{"compound": "CuIn₅S₄Se₄", "space_group": "P4̄2m", "method": "r²SCAN", "lowest optical phonon frequency at Γ (imaginary shown as negative) [cm-1]": 44.66, "average lattice thermal conductivity at 300 K [W/(m K)]": 3.784, "κph(300 K) perpendicular to the c axis [W/(m K)]": 4.056, "c-axis lattice thermal conductivity at 300 K [W/(m K)]": 3.240, "average lattice thermal conductivity of the isotopically pure crystal at 300 K [W/(m K)]": 3.812}
{"compound": "Ga5PAsSb3", "space_group": "Imm2", "system": "at 1 GPa", "method": "HSE06", "lattice parameter a [Å]": 4.165, "lattice constant b [Å]": 4.166, "mass per unit volume [g/cc]": 5.349, "avg. NN distance rNN [Å]": 2.531, "average distance from the Ga site to its 4 nearest neighbors [Å]": 2.550}
{"compound": "MgSiF6", "space_group": "Fm-3m", "method": "HSE06", "theoretical min. direct gap [eV]": 9.953, "Voigt–Reuss–Hill shear modulus [GPa]": 52.07, "VRH Young's modulus [GPa]": 131.9, "elastic tensor component C11 [GPa]": 221.8, "elastic tensor component C12 [GPa]": 30.25, "elastic tensor component C44 [GPa]": 33.76}
{"compound": "GdSnAl3", "space_group": "I4mm", "method": "HSE06", "net magnetic moment μ [μB per atom]": 1.46}
{"compound": "Ta3Mo3Pt2", "space_group": "R32", "method": "PET-MAD-S 1.6 (machine-learned potential)", "Voigt–Reuss–Hill shear modulus [GPa]": 74.47, "VRH Young's modulus [GPa]": 198.4, "max. Γ phonon freq. (computed cell) [cm-1]": 237.6, "enthalpy of mixing ΔH_mix from the Pm3̄n end members Mo₃Pt and Ta₃Pt [meV atom⁻¹]": -78.03, "Hill-averaged Poisson ratio": 0.332, "polycrystalline P-wave velocity [km s⁻¹]": 4.361}
{"compound": "CdHg3Te2Se2", "space_group": "C2", "method": "Stillinger-Weber (force field)", "transverse wave speed cT in a polycrystalline solid [km s⁻¹]": 1.543, "elastic Debye temperature θD [K]": 164.3}
{"compound": "ordered ZnGa₀.₅Al₀.₅", "space_group": "C2/m", "method": "r²SCAN", "remark": "without LO-TO splitting", "top zone-centre optical mode [cm-1]": 267}
{"compound": "MgZnSn2O6", "space_group": "Imm2", "method": "rigid-ion Morse (force field)", "remark": "doubtful: it relaxed to a cell whose proportions differ from the given one's by over 8%", "max. Γ phonon freq. (computed cell) [cm-1]": 867.3, "enthalpy of mixing ΔH_mix from the Amm2 end members ZnSnO₃ and MgSnO₃ [meV atom⁻¹]": 0.087}
{"compound": "W₂Ti₂CuAl₃", "space_group": "P4mm", "method": "PBEsol", "lowest optical phonon frequency at Γ (imaginary shown as negative) [cm-1]": 96.70}
{"compound": "SrTiN2", "space_group": "R-3m", "system": "on the lattice of SrHfN2", "method": "HSE06", "theoretical min. direct gap [eV]": 1.632, "experiment": "unstrained SrTiN2 (P4/nmm): band gap = 1.63 eV (polycrystal, optical absorption edge)"}
{"compound": "LaIrAs", "space_group": "I4₁md", "method": "PET-MAD-S 1.6 (machine-learned potential)", "cell volume per atom [Å^3/atom]": 22.1}
{"compound": "BeCdGe₂As₄", "space_group": "I4̄", "method": "PBEsol", "lowest optical phonon frequency at Γ (imaginary shown as negative) [cm-1]": 63.61, "average lattice thermal conductivity at 300 K [W/(m K)]": 12.81, "κph(300 K) perpendicular to the c axis [W/(m K)]": 13.66, "c-axis lattice thermal conductivity at 300 K [W/(m K)]": 11.12, "average lattice thermal conductivity of the isotopically pure crystal at 300 K [W/(m K)]": 13.22}